Mg3Pt (P63cm): theory against experiment

Formation energy: calculated: r2SCAN meta-GGA -0.62 eV/atom | expt.: -215.6 kJ/mol, or -0.5586 eV/atom (formation enthalpy, powder, 298 K, solution calorimetry)